{"formula": "Li2FeCuO4", "sg": "I-4m2", "xc": "PBE+U", "magnetic moment [μB per atom]": 0.7}
{"formula": "ZrV2SSe5", "sg": "P3m1", "xc": "HSE", "magnetic moment [μB per atom]": 0.2}
{"formula": "VMoN2", "sg": "P4/mmm", "xc": "DFT-LDA", "magnetic moment [μB per atom]": 0.0}
{"formula": "HgNi3OF6", "sg": "Cmc21, #36", "xc": "PBE+U", "magnetic moment [μB per atom]": 0.0}
{"formula": "Mg3TlNiO6", "sg": "R-3c", "xc": "r²SCAN", "magnetic moment [μB per atom]": 0.1}
{"formula": "MnFeNi6", "sg": "P4/mmm", "case": "+1% biaxial strain in the (100) plane", "xc": "GGA-PBEsol", "magnetic moment [μB per atom]": 1.2}
{"formula": "HfCoNiSi2", "sg": "I-4m2, #119", "xc": "GGA-PBEsol", "magnetic moment [μB per atom]": 0.1}
{"formula": "MoMnB2", "sg": "I41md", "xc": "r²SCAN", "magnetic moment [μB per atom]": 0.6}
{"formula": "V2TaMoS8", "sg": "P-6m2, #187", "case": "biaxial ε∥ = +2.25%, (0001) plane", "xc": "PBE+D3(BJ)", "magnetic moment [μB per atom]": 0.2}
{"formula": "Fe5B2Si", "sg": "I4/mcm, #140", "xc": "GGA-PBEsol", "magnetic moment [μB per atom]": 1.1, "experiment": "net moment 1.13 μB/atom (at 5 K, from the magnetisation in 5 T, on a polycrystal)"}
{"formula": "InCrO3", "sg": "R3c, #161", "xc": "r²SCAN+rVV10", "magnetic moment [μB per atom]": 0.6}
{"formula": "FePtCo6", "sg": "P4/mmm, #123", "xc": "DFT-LDA", "magnetic moment [μB per atom]": 1.5}
{"formula": "CrAu4", "sg": "I4/m, #87", "case": "-1% strain applied along the [100] axis", "xc": "GGA-PBE", "magnetic moment [μB per atom]": 0.8}
{"formula": "Co2ZnO3", "sg": "C2/m", "case": "spins alternating (010) planes", "xc": "GGA-PBEsol", "magnetic moment [μB per atom]": 0.0}
{"formula": "CaHfCo5Ni5", "sg": "Cmm2, #35", "case": "-2.4% strain applied along the [010] axis", "xc": "DFT-LDA", "magnetic moment [μB per atom]": 0.6}
{"formula": "Lu2CoIn3", "sg": "P63/mmc, #194", "case": "FM", "xc": "GGA-PBEsol", "magnetic moment [μB per atom]": 0.0}